Computed values

crystal  space group  case  measured  functional  remark  result
ordered In0.75Ga0.25N  Cm, monoclinic  (001) plane strained biaxially by +2.4%, remaining dimensions unchanged  -  DFT-PBE  -  strain energy 15.11 meV atom⁻¹; mean biaxial stress (tension positive) 6.409 GPa
La5Pb3  P63/mcm  +2.4% biaxial strain in the (0001) plane, other dimensions held  -  DFT-r2SCAN  -  electronic density of states near the Fermi level (within about 0.4 eV) 0.939 states/eV per atom; strain energy 15.82 meV atom⁻¹; mean biaxial stress (tension positive) 2.833 GPa
CuAu-ordered In0.5Ga0.5P  -  -  In0.5Ga0.5P (phase not stated): band gap 1.83 eV (p-type layer in tandem cell)  WC  -  calculated bandgap 0.9 eV
cubic Na2WO4  -  -3% strain applied along the [111] axis  -  DFT-r2SCAN  -  hole effective mass (harmonic mean over directions) 4.366 m_e; strain energy 3.023 meV atom⁻¹; stress along the uniaxial loading direction (positive for tension) -2.389 GPa
MgHg2Zn2S5  Imm2  -  -  DFT-r2SCAN  -  hole effective mass (harmonic mean over directions) 0.378 m_e
YScGaN3  Cm, monoclinic  (001) in-plane biaxial strain of -3%  -  PET-OMAD-S (machine-learned potential)  -  average volume per atom 11 A^3/atom
NaAg2PS4  P-42c, tetragonal  -  -  DFT-PBE  -  conduction-band effective mass 0.26 m_e
ordered Al0.75Ga0.25N  Pm-3m, cubic  6 GPa  Al0.75Ga0.25N (alloy, wurtzite, P63mc): band gap 5.25 eV (film, 300 K, deep-UV photoluminescence)  r2SCAN+D3(BJ)  -  calculated minimum direct band gap 2.775 eV
Cs2AgCrF6  P-3m1, trigonal  -  -  PBE+U  -  magnetic moment per atom 0.3 μB/atom
HfMoSe5  Pm  at 2.5 GPa  -  DFT-PBEsol  -  calculated bandgap 0.0 eV
SbTaAs2I2  P-6m2  -  -  rev-vdW-DF2  doubtful: it includes the strain energy of another functional's geometry  formation energy per atom -0.1 eV atom⁻¹
MoTaSTe3  P3m1, trigonal  -  -  r2SCAN+rVV10  doubtful: it includes the strain energy of another functional's geometry  formation energy per atom -0.5 eV atom⁻¹
ZrWO5  I4mm  -  -  CHGNet 0.3.0 (machine-learned potential)  -  average volume per atom 20 A^3/atom
NiHg4  Im-3m  -  -  PET-OMat-S (machine-learned potential)  without LO-TO splitting  top zone-centre optical mode 191 cm⁻¹
CoAgAl2  P4/mmm, tetragonal  (001) plane strained biaxially by -3%, remaining dimensions unchanged  -  PET-OMat-S (machine-learned potential)  -  lowest optical phonon frequency at Γ (imaginary shown as negative) 94.66 cm⁻¹
ZnO  -  -  band gap 3.2 eV (bulk)  HSE06@PBE  -  calculated bandgap 2.6 eV
Al3PBiSb  P3m1, trigonal  -  -  PET-OMat-S (machine-learned potential)  -  second-order elastic constant C44 25.17 GPa; Voigt-Reuss-Hill Poisson ratio ν_VRH 0.269; longitudinal sound speed in the polycrystalline material 4.497 km/s; transverse elastic wave velocity in the polycrystal 2.530 km/s; Debye temperature from elastic constants 276.5 K
Pb2BiNbO6  Pmm2, orthorhombic  -  -  rev-vdW-DF2  -  conduction-band effective mass 0.54 m_e
TiMoCo  Ima2, orthorhombic  -  -  DFT-PBEsol  -  length of lattice vector a 4.797 Å; unit-cell edge length b 5.843 Å; c 5.874 Å; ρ 8.180 g/cm3; average nearest-neighbor distance 2.470 Å
Co5Cu  P-62m, hexagonal  +2.4% strain applied along the [1-100] axis  -  PET-OMat-S (machine-learned potential)  -  average volume per atom 11 A^3/atom
CsKSiF6  F-43m, cubic  -0.75% strain applied along the [110] axis  -  PET-OMAD-S (machine-learned potential)  -  average volume per atom 17 A^3/atom
RuCoSi4  R-3m, rhombohedral  1.5 GPa  -  DFT-PBEsol  -  average volume per atom 14 A^3/atom
HgSiBi2  P3m1  at 1.5 GPa  -  revPBE  -  electronic density of states near the Fermi level (within about 0.2 eV) 0.500 states/eV per atom; average electron speed at the Fermi level 4.596 10⁵ m/s
AuCuSn2  Imm2, orthorhombic  -1.5% [010] uniaxial strain, lateral dimensions fixed  -  DFT-PBEsol  -  average nearest-neighbor distance 2.615 Å; smallest first-neighbour distance of copper 2.431 Å; maximum distance from Cu to its first-shell neighbors 2.823 Å
Bi5Sb3  R3m, rhombohedral  4.5 GPa  -  DFT-r2SCAN  -  length of lattice vector a 8.785 Å; c 11.27 Å; ρ 9.323 g/cm3; average nearest-neighbor distance 2.974 Å; smallest first-neighbour distance of antimony 2.968 Å; maximum distance from Sb to its first-shell neighbors 2.971 Å
hexagonal-diamond Ge  -  -  Ge (Fd-3m): bulk modulus 75.2 GPa (single crystal, 298 K, from single-crystal stiffnesses)  DFT-PBEsol  -  bulk elastic modulus 66 GPa
NaCrO2  C2/m  +3.38% shear strain between [010] and [001]  -  DFT-PBE  -  magnetic moment per atom 0.0 μB/atom
ordered W0.5Mo0.5Se2  -  atomically thin sheet, uniaxial ΔL/L_0 = +0.75% along the in-plane direction orthogonal to a shortest lattice vector  -  Stillinger-Weber (force field)  -  strain energy 0.623 meV atom⁻¹; 2D uniaxial stress σ (positive in tension) 0.851 N/m
TlInTe5  I-4, tetragonal  I-4-type order, 33% pairs of dissimilar atoms  -  MACE-MPA-0 (machine-learned potential)  -  average volume per atom 36 A^3/atom
CoAl2  P-3m1, trigonal  -  -  DFT-PBEsol  -  second-order elastic constant C12 97.29 GPa; second-order elastic constant C13 58.02 GPa; second-order elastic constant C33 294.0 GPa; second-order elastic constant C44 58.61 GPa; maximum atom-resolved spin moment 0.508 Bohr magnetons; Voigt-Reuss-Hill Poisson ratio ν_VRH 0.281
Al  -  -  volume 16.41 Å³/atom (diffraction)  DFT-PBEsol  -  average volume per atom 16 A^3/atom
Ag2InSn  P-6m2, hexagonal  -  -  DFT-PBE  -  formation energy per atom 0.1 eV atom⁻¹